DFT results

Calculations on ZnAuTa2 [P4/mmm] with GGA-PBEsol (remark: without LO-TO splitting) yield a top zone-centre optical mode of 235 1/cm.

Calculations on Be3MgS3Se [P3m1] with GGA-PBEsol (remark: without LO-TO splitting) yield a top zone-centre optical mode of 629 1/cm.

With MACE-MPA-0 (machine-learned potential), we obtain for TiIr4Al5 [P4/mmm] (remark: without LO-TO splitting) a top zone-centre optical mode of 383 1/cm.

With PET-MAD-S 1.6 (machine-learned potential), we obtain for SrLaPdIn [F-43m] (remark: without LO-TO splitting) a top zone-centre optical mode of 131 1/cm.

Calculations on In4CuSb4S [R3m] (on the lattice of CdIn4Sb4S) with r²SCAN (remark: without LO-TO splitting) yield a top zone-centre optical mode of 290 1/cm.

Calculations on Ga3InTe2Se2 [R3m] with PET-OMat-S+D3(BJ) (machine-learned potential) (remark: without LO-TO splitting) yield a top zone-centre optical mode of 280 1/cm.

Calculations on Zn6S5O [Pm] with r²SCAN (remark: without LO-TO splitting) yield a top zone-centre optical mode of 456 1/cm.

Calculations on RhAsS [Pca2_1] with GGA-PBEsol (remark: without LO-TO splitting) yield a top zone-centre optical mode of 381 1/cm.

With r²SCAN, we obtain for Ba2TlO3Br [P4/nmm] (remark: without LO-TO splitting) a top zone-centre optical mode of 545 1/cm.

With HSE, we obtain for ordered Mg0.2Cd0.8Se [R3m] (-2.4% biaxial strain in the (0001) plane) (remark: without LO-TO splitting) a top zone-centre optical mode of 310 1/cm.

With r²SCAN+D3(BJ), we obtain for BiBa4SbO8 [Cmmm] (remark: without LO-TO splitting) a top zone-centre optical mode of 705 1/cm.

Calculations on AlCoMn2 [F-43m] (-1.5% biaxial strain in the (110) plane) with PET-OMat-S+D3(BJ) (machine-learned potential) (remark: without LO-TO splitting) yield a top zone-centre optical mode of 402 1/cm.

Calculations on Pt8Co [I4/mmm] (at 10 GPa) with GGA-PBEsol (remark: without LO-TO splitting) yield a top zone-centre optical mode of 203 1/cm.

Calculations on BiNiRbF6 [P3] with GGA-PBEsol (remark: without LO-TO splitting) yield a top zone-centre optical mode of 428 1/cm.

With PET-OMat-S (machine-learned potential), we obtain for In5AgCa [P4/mmm] (remark: without LO-TO splitting) a top zone-centre optical mode of 168 1/cm.

With PET-MAD-S 1.6 (machine-learned potential), we obtain for Sc2PtCuAl4 [Amm2] (remark: without LO-TO splitting) a top zone-centre optical mode of 376 1/cm.

Calculations on L12 GaFe3 [Pm-3m] with r²SCAN (remark: without LO-TO splitting) yield a top zone-centre optical mode of 309 1/cm.

With GGA-PBEsol, we obtain for Mo2Zr3 [R-3m] (remark: without LO-TO splitting) a top zone-centre optical mode of 210 1/cm.

With r²SCAN+rVV10, we obtain for MoTeS4 [P2/m] (+1% biaxial strain in the (100) plane) (remark: without LO-TO splitting) a top zone-centre optical mode of 311 1/cm.

Calculations on Mg2BeZnSe4 [I-42m] with PET-MAD-S 1.6+D3(BJ) (machine-learned potential) (remark: without LO-TO splitting) yield a top zone-centre optical mode of 470 1/cm.

Calculations on Mo2VZr2 [R-3m] (on the lattice of Ti2VMo2) with r²SCAN (remark: without LO-TO splitting) yield a top zone-centre optical mode of 286 1/cm.

Calculations on Ga3Pt2 [P-3m1] with PET-MAD-S 1.6 (machine-learned potential) (remark: without LO-TO splitting) yield a top zone-centre optical mode of 213 1/cm.

With DFT-LDA, we obtain for S [Cmme] (at 0.5 GPa) (remark: without LO-TO splitting) a top zone-centre optical mode of 727 1/cm. Experiment gives S (orthorhombic S8, Fddd) at ambient pressure a highest zone-centre phonon of 470 cm⁻¹ (powder, Raman).

Calculations on stannite ZnCu2SiTe4 [I-42m] with r²SCAN (remark: without LO-TO splitting) yield a top zone-centre optical mode of 347 1/cm.